Calculated properties

At the r2SCAN meta-GGA level, PdPt₆Fe₅ in Cmmm, #65 shows a volume of 14.2 Å³/atom.

At the PET-OMat-S (machine-learned potential) level, Ti₃Se₄ in C2/m, #12 (+0.75% uniaxial strain along [001]) shows a volume of 19.9 Å³/atom.

According to GGA-PBEsol, CuCoY₂O₆ in R3̄, #148 (remark: doubtful) has a volume of 10.4 Å³/atom.

According to GGA-PBEsol, GaInRb₂As₂O in Cm, #8 (at 3 GPa) has a volume of 23.5 Å³/atom.

At the SevenNet-0 (machine-learned potential) level, Tb3Ga5O12 in Ia-3d shows a volume of 12.0 Å³/atom.

According to GGA-PBEsol, Zn₂Cd₅S₆Se in R3m, #160 has a volume of 23.6 Å³/atom.

According to PET-OMat-S (machine-learned potential), Pt₂Co₂Fe₃Mn₃ in P4mm, #99 has a volume of 12.7 Å³/atom.

According to r2SCAN meta-GGA, Hg₂GeTe₄ in I4̄, #82 (-2% biaxial strain in the (100) plane) has a volume of 32.9 Å³/atom.

According to r2SCAN meta-GGA, ZrSc₂O in P6₃/mmc, #194 has a volume of 17.5 Å³/atom.

According to r2SCAN meta-GGA, NbCo2Cu3Al2 in P3m1 has a volume of 13.1 Å³/atom.

According to r2SCAN meta-GGA, Mn4Co8Sn3Si in R-3m has a volume of 12.6 Å³/atom.

At the r2SCAN meta-GGA level, Ir₂Sc₄Li in R3̄m, #166 shows a volume of 19.1 Å³/atom.

According to SCAN+rVV10, LiBaP in P6₃/mmc, #194 has a volume of 25.3 Å³/atom.

According to HSEsol, ZrTa7C4 in Pm has a volume of 13.8 Å³/atom.

According to HSE06 hybrid DFT, pyrite IrS₂ has a volume of 15.2 Å³/atom. Experiment gives IrS2 (Pnma) a volume of 16.54 Å³/atom (diffraction).

According to r2SCAN meta-GGA, Sc2MnNiO6 in P21/c has a volume of 9.8 Å³/atom.

According to PET-OMAD-S (machine-learned potential), Sn₃Al₅ in P4/mmm, #123 has a volume of 20.3 Å³/atom.

At the DFT-LDA level, Al₇Cu₄Co in Cmm2, #35 shows a volume of 13.4 Å³/atom.

At the HISS level, alpha-MoB2 in P6/mmm (-0.5% uniaxial strain along [1-100]) shows a volume of 8.5 Å³/atom. Experimentally, unstrained MoB2 (P6/mmm) has a volume of 8.36 Å³/atom (diffraction).

According to PBEsol+D3(BJ)-ATM+SOC, Sb₂InSn in P4/mmm, #123 (-2% biaxial strain in the (001) plane) has a volume of 25.8 Å³/atom.

According to vdW-DF3-opt2, Ga₂Li₂O₃Te in C2, #5 has a volume of 17.2 Å³/atom.

According to r2SCAN meta-GGA, Sn2Ge5Se7 in R-3m (+3% biaxial strain in the (0001) plane) has a volume of 24.4 Å³/atom.

According to GGA-PBEsol, Fe₃Ta₂Zr in P4/mmm, #123 (spins ferromagnetic) has a volume of 14.4 Å³/atom.

According to rev-vdW-DF2, Pt₂SnSSe₅ in P3m1, #156 (-1.2% biaxial strain in the (0001) plane) has a volume of 21.9 Å³/atom.